Calculated properties

HfSnO4 in I41/amd, V substituting for Hf, 1 in 4 by PBE => unit-cell edge length a 6.769 Å, lattice constant c 6.840 Å, doped-site bond distance d_avg, averaged over the 8 nearest neighbours 2.204 Å, change in average atomic volume -2.342 %
OsCoSb4(110) slab in P2/m, monoclinic, thickness t = 5.6 Å by LDA => mean density of states in a window of roughly ±0.2 eV centred on EF 0.367 states/eV per atom
MgMnS2 in Cm, (010) surface, 3.6 Å film by HSE06 (remark: not the ground state) => computed band gap 2.3 eV
MgO in Fm-3m, (001) surface, 8.4 Å film by PBE+D2 => ionization potential 5.2 eV; vs experiment: MgO (Fm-3m): ionisation energy 6.7 eV (MIES)
WMoSi4, (100) film, about 8 Å thick ({001} on the underlying tetragonal axes), with As for the outermost Si by PBE => work function 4.8 eV
Ba2LaTaO6 in Pm, neutral Ta interstitial, 30-atom cell by r2SCAN => net μ_spin per cell 1 Bohr magnetons
BaFeCoAs2(100) slab in I-4m2, tetragonal, thickness t = 3.9 Å by PBE (remark: doubtful) => work function 4.3 eV
InGa4AlP6 in P3m1, trigonal, neutral phosphorus-site vacancy (site 1 of 6), supercell of 36 atoms by PBE => average nearest-neighbor outward relaxation at the defect site -0.272 Å, largest displacement of a host atom 0.365 Å
ilmenite-type LiNbO3 in R-3, (0001) surface, 18.5 Å film by LDA => mean nearest-neighbor separation 1.914 Å, distance between the top and bottom atomic planes of the slab 16.83 Å, minimum distance between any two atoms 1.877 Å
IrGe(010) slab in Pnma, orthorhombic, thickness t = 3.6 Å by PBEsol => work function 4.7 eV
Hf3TiSi2Ge2 in Fmmm by PBE => mean density of states in a window of roughly ±0.4 eV centred on EF 0.531 states/eV per atom
InTe, sheet by r2SCAN => ionization potential 5.3 eV
ordered InSe0.75S0.25 in Pmn2_1, orthorhombic, 2D slab, thickness of 2 layers by HSE06@PBE (remark: doubtful) => conduction band minimum below the vacuum level 4.5 eV
Si6C5Ge in P1, triclinic by PBEsol => mean density of states in a window of roughly ±0.4 eV centred on EF 0.102 states/eV per atom
SnGeSiN4 in P21/m by PET-MAD-S 1.6 (machine-learned potential) => bulk elastic modulus 182 GPa
MnSnH3 in Cmcm by PBE+D3(BJ) => ΔHf 0.2 eV per atom
3R-NbSe2, 2D slab, thickness of 4 layers by PBE+D3(BJ) => work function 5.6 eV; vs experiment: NbSe2 (P63/mmc): work function 5.9 eV
ordered Ti1.5Zr1.5N2 in Cm, monoclinic by PBE => mean density of states in a window of roughly ±0.4 eV centred on EF 0.614 states/eV per atom
ordered Ti2CTe1.5Se0.5 in Amm2, orthorhombic by optB88-vdW => mixing energy relative to Ti2CTe2 and Ti2CSe2 in the I4/mmm structure -5.011 meV atom⁻¹
Ta2Si(101) slab in I4/mcm, tetragonal, thickness t = 9.8 Å by r2SCAN => computed band gap 0.0 eV; vs experiment: bulk Ta2Si (I4/mcm): band gap 0 eV (metallic, no gap)
fluorite-type LuH2(110) slab, thickness t = 7.0 Å by PBEsol => work function 2.0 eV
ordered Sn0.25Ge0.25Si0.5O2 in Imm2, orthorhombic by HSE06@PBE => computed largest energy gap near the Fermi level 4.559 eV, computed HOMO-LUMO gap 4.559 eV
ordered WS1.5Se0.5 in P3m1, trigonal, iron replacing tungsten (next to 6 S), (0001)-oriented, in-plane biaxial strain of +1%, 1 of 8 sites doped by LDA+U (remark: doubtful: the moment doesn't fit the electron count, so bands are partly filled on this k-mesh) => net μ_spin per cell 2.125 Bohr magnetons, maximum local spin moment 2.774 Bohr magnetons
CdPbSTe in R3m, (11-20) surface, 8.4 Å film by HSE06@PBE => computed band gap 1.8 eV